Computed values

rhombohedral Cs$_2$Ti$_9$Pb$_5$Bi$_6$ (R$\bar{3}$m, #166) was studied in r²SCAN+rVV10 (remark: the magnetic order is undecided), where its maximum atomic magnetic moment μ$_{max}$ equals 0.76 μB, its magnetization equals 0.04 T, its absolute DOS spin polarization at E$_F$ equals 5 % and its energy of the lowest non-ferromagnetic order relative to the ferromagnetic state equals 0.0 meV per magnetic atom.

rhombohedral Sr$_6$CdZr(BO$_3$)$_6$ (R$\bar{3}$, #148) was studied in HSE, where its theoretical direct band gap equals 5.99 eV.

the orthorhombic Lu$_2$InSi$_2$(210) surface (Pbam, #55) was studied in r²SCAN, where its specific surface energy equals 1.0 J/m².

Within HSE, triclinic (AsH$_3$)(H$_2$S)$_7$(As$_4$S$_4$)$_4$ (P1, #1) is found to have a theoretical direct band gap of 2.77 eV.

orthorhombic Ce$_2$HfO$_5$ (Pnma, #62) was studied in r²SCAN (remark: the magnetic order is undecided), where its maximum atomic magnetic moment μ$_{max}$ equals 0.94 μB, its magnetization equals 0.18 T and its energy of the lowest non-ferromagnetic order relative to the ferromagnetic state equals 0.0 meV per magnetic atom.

Within GGA-PBEsol, the rhombohedral ScTa$_3$C$_4$(01$\bar{1}$8) surface (R$\bar{3}$m, #166) is found to have a specific surface energy of 1.8 J/m².

orthorhombic CaNdScO$_4$ (Pnma, #62) was studied in r²SCAN, where its ΔE$_f$ equals -3.6 eV atom⁻¹.

Within r²SCAN, triclinic Na$_{14}$LiCuSi$_{16}$O$_{16}$N$_{16}$ (P1, #1) is found to have a bulk modulus B of 109 GPa.

trigonal AgPdTe$_4$ (P$\bar{3}$m1, #164) was studied in rev-vdW-DF2, where its average volume per atom equals 25 Å3/atom.

cubic TiW$_3$ (Fm$\bar{3}$m, #225) was studied in PBEsol, with faces that a learned potential relaxed and DFT didn't, where its formation energy of a 5 nm nanoparticle from MLIP-relaxed slabs (no DFT relaxation) equals 0.359 eV atom⁻¹.

Within r²SCAN, the orthorhombic VTcSi$_4$(131) surface (Cmmm, #65) is found to have an E$_{vac}$ − E$_F$ of 4.5 eV.

Within r²SCAN+rVV10, hexagonal ZnBe$_3$Te$_4$ (P6$_3$mc, #186) is found to have a net magnetization of 0.0 μ_B/atom.

tetragonal ordered Ba$_{1.5}$Sr$_{0.5}$CuScO$_3$Te (P4mm, #99) was studied in r²SCAN+rVV10, where its net magnetization equals 0.0 μ_B/atom.

the triclinic HgV$_2$O$_6$(13$\bar{3}$) surface (P$\bar{1}$, #2) was studied in r²SCAN+rVV10, where its specific surface energy equals 0.6 J/m².

Within r²SCAN, monoclinic CuGeAsTe (C2/m, #12) is found to have an average volume per atom of 25 Å3/atom.

A dilute Tc dopant in B1 HfC was studied in r²SCAN, where its enthalpy of solution of Tc substituting for Hf equals 1.30 eV, its Hf-site substitutional solution enthalpy of Tc at solute saturation equals 1.43 eV, its ΔV per Tc-for-Hf substitution equals -6.1 Å³ and its binding energy between a vacancy and substitutional technetium on the hafnium site equals 0.90 eV.

Within r²SCAN, orthorhombic FeRuPtGe (Pmn2$_1$, #31) is found to have a net magnetization of 1.0 μ_B/atom.

Mo3MnSi8 (C2/m) was studied in r²SCAN, where its maximum atomic magnetic moment μ$_{max}$ equals 1.31 μB, its magnetization equals 0.00 T, its absolute DOS spin polarization at E$_F$ equals 0.00 % and its energy of the lowest non-ferromagnetic order relative to the ferromagnetic state equals -29 meV per magnetic atom.

Within r²SCAN+rVV10, hexagonal RaGe$_3$ (P6$_3$/mmc, #194) is found to have a net magnetization of 0.0 μ_B/atom.

Within r²SCAN+D4, trigonal ZrPo$_2$ (P$\bar{3}$m1, #164) is found to have a shear modulus G of 16 GPa and a Young modulus of 39 GPa.

AgNiO2 (P21/m) was studied in r²SCAN, where its average volume per atom equals 12 Å3/atom. Experimentally, AgNiO2 (R-3m) has a volume of 11.45 Å³/atom (diffraction).

monoclinic K$_3$Co$_{12}$Sn$_2$As$_{34}$ (C2/m, #12) was studied in r²SCAN (remark: the magnetic order is undecided), where its net magnetization equals 0.0 μ_B/atom.

monoclinic Sr$_2$BeO$_3$ (C2/c, #15) was studied in r²SCAN, where its ΔE$_f$ equals -2.9 eV atom⁻¹.

Within r²SCAN, the monoclinic SnSi$_2$O$_6$(110) surface (C2/c, #15) is found to have an E$_{vac}$ − E$_{VBM}$ of 7.6 eV.